Computed values

We ran r2SCAN on ringwoodite (Mg2SiO4) and found that its average volume per atom is 9 Å³ per atom. In the lab, it shows a volume of 9.36 Å³/atom (diffraction).

We ran r2SCAN on Rh2O3(II)-type Ga2O3 and found that its average volume per atom is 9 Å³ per atom. Measurements on Ga2O3 (C2/m) find a volume of 10.44 Å³/atom (273 K, diffraction).

When B2O3 (No. 199) is calculated with r2SCAN, the ΔHf is -2.5 eV atom⁻¹. Measurements on B2O3 (amorphous) find a formation enthalpy of -297.6 kcal/mol (298 K, glass).

We ran r2SCAN on CsAlS2 (No. 215) and found that its ΔHf is -1.4 eV atom⁻¹.

When NiSnO2(OH)2 (No. 43) is calculated with a study of an altermagnet's splitting in HSE06 (with r²SCAN+U's k-mesh correction) (remark: from a coarse k-mesh), the mean AM spin splitting at the HSE06 level is 0.033 eV.

We ran r2SCAN on MoP2 (C2/m) and found that its ΔHf is -0.5 eV atom⁻¹.

When Na3VSe4 (No. 217) is calculated with r²SCAN+rVV10, the ΔHf is -1.1 eV atom⁻¹.

When CaCu5-type YCu5 is calculated with PBE, the ΔHf is -0.2 eV atom⁻¹.

When B-Nb2O5 is calculated with PBE, the computed band gap is 2.6 eV. As measured, Nb2O5 (phase not stated) has a band gap of 3.4 eV (approximate).

When Lu4In2O9 (Pmm2) is calculated with HSE06, the ΔHf is -2.8 eV atom⁻¹.

When CsBaInTe3 (Cmcm) is calculated with PBE, the computed band gap is 0.8 eV.

We ran r2SCAN on CoSnO3 (R-3) and found that its average volume per atom is 11 Å³ per atom.